Simulation summary

| compound | symmetry | case | theory | remark | result | measured |
|---|---|---|---|---|---|---|
| LaCO | C2/m | B substituting for C, 1 in 8 | SevenNet-l3i5 (machine-learned potential) | - | substitution energy E_sub 1.4 eV | - |
| ZrNiSi | I4/mmm | (001) surface, 12.9 Å film | PBEsol | - | near-Fermi-level density of states (DOS, window half-width ≈ 0.2 eV) 0.658 states/eV per atom | - |
| (11-20) Ga4NP2Sb surface | P3m1 | 9.5 Å thick | r2SCAN+D3(BJ)-ATM | - | specific surface energy 0.2 J/m² | - |
| (110) pyrite-type rhodium dioxide surface | - | 10.2 Å thick | r2SCAN | - | mean NN distance 1.934 Å; separation of the film's two opposite outermost atomic planes 9.942 Å; shortest nearest-neighbor distance 1.877 Å | - |
| MgSn2O3 | Pmmn | neutral Mg_Sn, cell size N_atoms = 24 | HSE06+D3(BJ) | - | computed width of the largest electronic gap close to EF 1.975 eV; computed energy of the lowest unoccupied state relative to the highest occupied state 1.975 eV | - |
| PdSnSe3 | C2/m | neutral Vac_Sn, cell size N_atoms = 30 | r2SCAN | - | highest spin moment of any atom 0.478 μ_B | - |
| VAu3 | P4/nmm | (110) surface, 6.6 Å film | r2SCAN | doubtful | workfunction 4.9 eV | - |
| MgPd5Ag4 | P4/mmm | - | r2SCAN+rVV10 | - | ΔEf -0.2 eV atom⁻¹ | - |
| Pd2Ge | P31m | Mn_Ge (site 1 of 2), on 1 of 9 sublattice sites | PBEsol | - | near-Fermi-level density of states (DOS, window half-width ≈ 0.4 eV) 0.350 states/eV per atom; spin polarization P close to the Fermi level 12.95 %; total magnetic moment per cell 4.61 μ_B; highest spin moment of any atom 3.873 μ_B | - |
| Cs4HCl2Br | P2/m | neutral Vac_Cl (site 2 of 2), cell size N_atoms = 32 | HSE06 | - | computed width of the largest electronic gap close to EF 2.768 eV; computed energy of the lowest unoccupied state relative to the highest occupied state 0.696 eV; total magnetic moment per cell 1 μ_B; highest spin moment of any atom 0.017 μ_B | - |
| Ba2UMnS4O2 | I4/mmm | - | PBEsol | - | volume 21 Å³ per atom | - |
| Fe12Co3Ni | Pm-3m | - | PBEsol | - | ΔEf 0.0 eV atom⁻¹ | - |
| ZnMoF6 | R-3 | - | r2SCAN | - | a-axis length 5.084 Å; unit cell dimension c 14.08 Å; calculated density 4.351 g/cm3; mean NN distance 1.969 Å; shortest nearest-neighbor distance 1.961 Å | - |
| Al14GeP10Sb5 | C2 | - | LDA | doubtful: the moment doesn't fit the electron count, so bands are partly filled on this k-mesh | highest spin moment of any atom 0.079 μ_B | - |
| 6R-tantalum diselenide | - | As_Se (site 1 of 4), on 1 of 16 sublattice sites | SCAN+rVV10 | doubtful: the cells may differ in a second way, such as a distortion that only some of them made, so their differences needn't come from the stated change | near-Fermi-level density of states (DOS, window half-width ≈ 0.4 eV) 0.493 states/eV per atom | - |
| Ti5In4 | - | (110) thin film, about 7 Å thick, with aluminum in place of the outermost indium | PBEsol | - | near-Fermi-level density of states (DOS, window half-width ≈ 0.2 eV) 1.373 states/eV per atom; spin polarization P close to the Fermi level 2.56 %; highest spin moment of any atom 0.316 μ_B | - |
| (010) La6CO5 surface | C2/m | 16.4 Å thick | HISS | - | near-Fermi-level density of states (DOS, window half-width ≈ 0.2 eV) 0.391 states/eV per atom | - |
| (010) Sn2Ge3S2Se3 surface | Cm | 4.0 Å thick | PBEsol | - | specific surface energy 0.2 J/m² | - |
| WMo2S5Te | Cm | nanosheet, 3 monolayers | HSE06+D3(BJ) | - | computed smallest valence-to-conduction band gap at the same k-point 0.506 eV; direction-averaged hole mass mh (harmonic mean) 1.414 m_e | - |
| CaLa | - | (110) thin film, slab thickness ca. 10 Å, Miller indices {100} referred to the underlying cubic lattice | optB88-vdW | - | near-Fermi-level density of states (DOS, window half-width ≈ 0.2 eV) 1.452 states/eV per atom | - |
| Zn4SSe2Te | Amm2 | Hg_Zn (next to 2 Se and 2 Te), on 1 of 16 sublattice sites | PET-MAD-S 1.6 (machine-learned potential) | - | substitution energy E_sub 1.5 eV | - |
| Pt3Ni7 | Pmm2 | Cu substituting for Ni (site 3 of 7), 1 in 28 | SOGGA | - | near-Fermi-level density of states (DOS, window half-width ≈ 0.4 eV) 1.497 states/eV per atom; spin polarization P close to the Fermi level -47.05 %; total magnetic moment per cell 19.88 μ_B; highest spin moment of any atom 0.685 μ_B | - |
| (0001) Ag6Al surface | R-3 | 9.3 Å thick | HSE06 | - | computed band gap 0.0 eV | - |
| UAsS | P4/nmm | neutral H_i, 24-atom simulation cell, with respect to the elemental phases | SevenNet-0 (machine-learned potential) | - | energy of formation 0.2 eV | - |
| BaTiO3 | Amm2 | As substituting for Ti, 1 in 6 | PBEsol | - | substitution energy E_sub 6.8 eV | - |
| potassium magnesium chloride | P4/mbm | neutral Vac_K, cell size N_atoms = 40 | r2SCAN | - | mean outward NN displacement Δr around the defect 0.046 Å; maximum change in position of a host atom 0.106 Å | - |
| NbVIr6 | P-6m2 | - | MACE-MPA-0 (machine-learned potential) | - | ΔEf -0.5 eV atom⁻¹ | - |
| Y2CI2 | R-3m | sheet, 2 layers | HSEsol | - | computed band gap 1.1 eV | - |
| Ba2CuO3 | Immm | - | HSEsol | - | near-Fermi-level density of states (DOS, window half-width ≈ 0.4 eV) 0.086 states/eV per atom | - |
| NbPd14Au | P4/mmm | neutral Vac_Pd (site 2 of 5), cell size N_atoms = 32 | HSE03 | - | near-Fermi-level density of states (DOS, window half-width ≈ 0.4 eV) 0.795 states/eV per atom | - |
| strontium orthogermanate | P2_1/c | - | PBEsol+D3(BJ) | doubtful: it includes the strain energy of another functional's geometry | ΔEf -2.7 eV atom⁻¹ | - |
| anatase (titanium dioxide) | - | Y_Ti, on 1 of 18 sublattice sites | r2SCAN | - | computed width of the largest electronic gap close to EF 2.332 eV; computed energy of the lowest unoccupied state relative to the highest occupied state 0.138 eV | undoped TiO2 (anatase, I41/amd): band gap = 3.14 eV (powder, single-beam photoacoustic spectroscopy) |